DFT results

rhombohedral WTaCSi (R3m, No. 160) | WC | density of states within about 0.2 eV of the Fermi level: 0.724 states/eV per atom | mean Fermi velocity: 4.189 10⁵ m/s
CdSiSb2 (P4/mmm), on the lattice of ZnSiSb2 | GGA-PBE | density of states within about 0.2 eV of the Fermi level: 0.490 states/eV per atom
cubic Mn-Co compound MnCo3 (Pm-3m, No. 221) | r²SCAN | density of states within about 0.2 eV of the Fermi level: 0.753 states/eV per atom | mean Fermi velocity: 3.261 10⁵ m/s | spin polarisation near the Fermi level: -58.70 % | largest spin moment on one atom: 3.506 μB [experimental value: Co0.75Mn0.25 (alloy, Fm-3m): ordered moment = 0.6 μB (for Co, average moment)]
CSi3 (Pmma) | SCAN | density of states within about 0.2 eV of the Fermi level: 0.138 states/eV per atom
NbWS2Se2, two-dimensional crystal | GFN1-xTB (tight binding) | density of states within about 0.2 eV of the Fermi level: 0.754 states/eV per atom
Rh3Pb2Se2 (R-3m) | r²SCAN | density of states within about 0.2 eV of the Fermi level: 0.434 states/eV per atom | melting point: 1101 K [experimental value: melting point = 1121 K (powder, DTA peak in sealed silica ampoule)]
orthorhombic Pt-Al compound PtAl4 (Ccce, No. 68) | vdW-DF (remark: doubtful: the k-mesh, or the interpolation on it, may be too coarse) | density of states within about 0.2 eV of the Fermi level: 0.400 states/eV per atom
B2 CuZr, (111) biaxial strain, ε = -1% | GGA-PBE | density of states within about 0.2 eV of the Fermi level: 1.395 states/eV per atom | mean Fermi velocity: 2.935 10⁵ m/s | energy relative to the unstrained cell: 2.009 meV/atom | mean in-plane stress, positive in tension: -1.779 GPa
orthorhombic titanium tantalum oxide (TiTaO4) (Cmmm, No. 65) | GGA-PBEsol | density of states within about 0.2 eV of the Fermi level: 0.538 states/eV per atom | spin polarisation near the Fermi level: 37.99 % | largest spin moment on one atom: 0.306 μB
cubic Al-Pt compound AlPt (P2_13, No. 198), in the unit cell of MgPt | GGA-PBE (remark: doubtful) | density of states within about 0.2 eV of the Fermi level: 0.213 states/eV per atom
NiAs-type NiTe (P63/mmc) | AM05 (remark: doubtful) | density of states within about 0.2 eV of the Fermi level: 0.642 states/eV per atom | mean Fermi velocity: 4.431 10⁵ m/s
SbVTe4, two-dimensional crystal, in-plane uniaxial ε = -1.5%, ⊥ shortest lattice translation | GGA-PBEsol | density of states within about 0.2 eV of the Fermi level: 0.567 states/eV per atom | spin polarisation near the Fermi level: 40.73 % | largest spin moment on one atom: 1.220 μB
PtNiAl3 (P3m1), +3% biaxial strain in the (0001) plane | r²SCAN | density of states within about 0.2 eV of the Fermi level: 0.211 states/eV per atom
orthorhombic CdSnSbCl (Amm2, No. 38) | AM05 | density of states within about 0.2 eV of the Fermi level: 0.294 states/eV per atom | mean Fermi velocity: 7.565 10⁵ m/s
monoclinic Ta5SbAs3 (Cm, No. 8), (001) biaxial strain, ε = -1% | GGA-PBE | density of states within about 0.2 eV of the Fermi level: 0.316 states/eV per atom
tetragonal VO2 (vanadium dioxide) (P4_2/mnm, No. 136), in the unit cell of SnO2 | GGA-PBEsol | density of states within about 0.2 eV of the Fermi level: 1.062 states/eV per atom | spin polarisation near the Fermi level: 100 % | largest spin moment on one atom: 1.188 μB
trigonal gallium vanadium carbide (GaVC2) (P3m1, No. 156), (0001) biaxial strain, ε = +2.4% | LDA | density of states within about 0.2 eV of the Fermi level: 0.297 states/eV per atom
Rb (Im-3m) | GGA-PBE | density of states within about 0.2 eV of the Fermi level: 0.903 states/eV per atom | mean Fermi velocity: 7.339 10⁵ m/s
rhombohedral Co-Ni-Cu compound CoNi2Cu (R3m, No. 160), under uniaxial strain of -2.4% in the [11-20] direction | GGA-PBEsol | density of states within about 0.2 eV of the Fermi level: 1.077 states/eV per atom | mean Fermi velocity: 2.860 10⁵ m/s | spin polarisation near the Fermi level: -66.15 % | largest spin moment on one atom: 1.636 μB
monoclinic Rh-Ni-Cu-Al compound Rh2NiCu2Al5 (C2/m, No. 12) | RPBE | density of states within about 0.2 eV of the Fermi level: 0.332 states/eV per atom
TaB (Fm-3m), on the lattice of TaC | GGA-PBE | density of states within about 0.2 eV of the Fermi level: 0.177 states/eV per atom | mean Fermi velocity: 6.682 10⁵ m/s
rock-salt CoO (Fm-3m) | RPBE (remark: not the ground state) | density of states within about 0.2 eV of the Fermi level: 1.971 states/eV per atom | mean Fermi velocity: 0.920 10⁵ m/s | spin polarisation near the Fermi level: -89.08 % | largest spin moment on one atom: 2.558 μB [experimental value: ordered moment = 3.8 μB (NaCl type, for Co, extrapolated to 0 K)]
rhombohedral Ag-Cu-Sn compound AgCu2Sn (R3m, No. 160) | r2SCAN+D3(BJ) | density of states within about 0.2 eV of the Fermi level: 0.207 states/eV per atom
hexagonal Co-Pd compound CoPd (P-6m2, No. 187), under uniaxial strain of -2.4% in the [11-20] direction | RPBE | density of states within about 0.2 eV of the Fermi level: 0.979 states/eV per atom | mean Fermi velocity: 3.439 10⁵ m/s | spin polarisation near the Fermi level: -72.70 % | largest spin moment on one atom: 1.953 μB [experimental value: unstrained Co0.5Pd0.5 (alloy, Fm-3m): ordered moment = 1.97 μB (for Co, magnetic diffuse neutron scattering)]
trigonal MoSn2S2Se4 (P-3m1, No. 164), at 4.5 GPa | rev-vdW-DF2 (remark: doubtful) | density of states within about 0.2 eV of the Fermi level: 0.206 states/eV per atom
rhombohedral Ga2NP (R3m, No. 160), at 3 GPa | BLYP | density of states within about 0.2 eV of the Fermi level: 0.076 states/eV per atom
rhombohedral AuSbTe2 (R3m, No. 160), (0001) biaxial strain, ε = -1% | GGA-PBE | density of states within about 0.2 eV of the Fermi level: 0.601 states/eV per atom | mean Fermi velocity: 7.984 10⁵ m/s | mean in-plane stress, positive in tension: -0.389 GPa
orthorhombic titanium molybdenum silicide (TiMoSi2) (Pmmm, No. 47) | LDA | density of states within about 0.2 eV of the Fermi level: 0.519 states/eV per atom | mean Fermi velocity: 5.013 10⁵ m/s | shear modulus (Hill average): 86.29 GPa | Young's modulus (Hill average): 224.2 GPa | Poisson's ratio (Hill average): 0.299 | longitudinal speed of sound in a polycrystal: 7.077 km/s
hexagonal hafnium rhodium germanide (HfRhGe) (P-62m, No. 189) | LDA | density of states within about 0.2 eV of the Fermi level: 0.675 states/eV per atom
orthorhombic Mn-Fe-Pt-Ni compound MnFePtNi (Cmmm, No. 65), at 4.5 GPa | WC | density of states within about 0.2 eV of the Fermi level: 1.076 states/eV per atom | spin polarisation near the Fermi level: -8.92 % | largest spin moment on one atom: 2.553 μB
rhombohedral palladium platinum aluminum germanide (Pd3PtAl3Ge) (R3, No. 146) | GGA-PBEsol | density of states within about 0.2 eV of the Fermi level: 0.229 states/eV per atom
orthorhombic Ti-Ta-Nb-Rh compound TiTaNb2Rh4 (Amm2, No. 38) | r²SCAN | density of states within about 0.2 eV of the Fermi level: 0.427 states/eV per atom